Compound  Symmetry  Case  Theory  Remark  Result  expt.
Bi₂GdPt₂Y  R3m, No. 160  strontium substitutional on yttrium, 1 in 4  LAK  -  theoretical energy gap between occupied and unoccupied states 0.000 eV  -
AlCo₄Fe₃  Im-3m, No. 229  -  DFT-PBE  -  calculated density 7.715 g/cm^3; mean nearest-neighbor separation 2.468 Å; lattice parameter a 5.700 Å; mean interatomic distance between iron and its 8 nearest neighbouring atoms 2.468 Å; mean interatomic distance between aluminum and its 8 nearest neighbouring atoms 2.468 Å  -
Al₅As₂P₃  -  (100) thin film, about 8 Å thick ({110} on the underlying cubic axes), with Sb for the outermost As  hybrid DFT (HSE06)  -  ionization potential 5.9 eV  -
GaAlO3  R-3  -  HSE06@PBE  -  theoretical energy band gap 5.5 eV  GaAlO3 (alloy, R-3c): band gap 6.45 eV (film, XPS energy-loss onset)
O₈SiSnZn₄  F-43m, No. 216  -  r2SCAN+D3(BJ)-ATM  -  harmonic average of the effective mass of holes over crystal directions 2.376 m₀; maximum zone-centre vibrational frequency of the computational cell 783.5 cm^-1  -
HgPt₃  Pm-3m, No. 221  zinc substitutional on mercury, 1 in 8  DFT (r2SCAN)  -  energy of substitution -1.5 eV  -
Co₃NiSi₈  Pm-3m, No. 221  copper substitutional on cobalt, 1 in 6  DFT-PBEsol  -  lattice parameter a 5.345 Å; average of the 8 shortest interatomic distances from the doping site 2.380 Å; lattice volume change on a per-atom basis 1.286 %  -
NaBiSSe  R3m  -  DFT-PBEsol  doubtful  harmonic average of the effective mass of holes over crystal directions 0.733 m₀  -
(0001)-oriented InO₃Sc surface  R-3, No. 148  14.5 Å film  DFT-PBE  -  surface energy 1.1 J m-2  -
AlInS₃  R3c, No. 161  -  DFT-PBEsol  -  single-crystal elastic constant C33 137.3 GPa; single-crystal elastic constant C44 34.02 GPa; maximum zone-centre vibrational frequency of the computational cell 366.1 cm^-1; ν_VRH 0.306; polycrystalline longitudinal sound velocity 5.846 km/s; transverse elastic wave velocity in the polycrystal 3.090 km/s  -
Ge₃Si₁₁  Cm, No. 8  neutral silicon monovacancy (site 10 of 11), 56-atom cell, Ge-rich  DFT-PBE  doubtful: it includes the strain energy of another functional's geometry  ΔEf 3.2 eV  -
ILiOPb  C2/m, No. 12  -  DFT-PBE  -  bulk modulus K 17 GPa  -